Formula	Symmetry	Case	Theory	Remark	Result	observed
thallium trifluoride	Pnma, No. 62	-	DFT (PBEsol)	-	volume 12.6 Å³/atom	volume 12.25 Å³/atom (diffraction)
ZrIn2I6	R-3, No. 148	sheet, thickness of 4 layers	DFT (LDA)	-	computed band gap 1.30 eV	-
Al2SiSe	I-42d	-	MS-PBEl	-	hole mass (harmonic mean over directions) 0.602 m_e	-
Ti5P3	P63/mcm	V substituting for Ti (5-fold site), 1 in 20	vdW-DF-cx	doubtful: it includes the strain energy of another functional's geometry	substitution energy 0.84 eV	-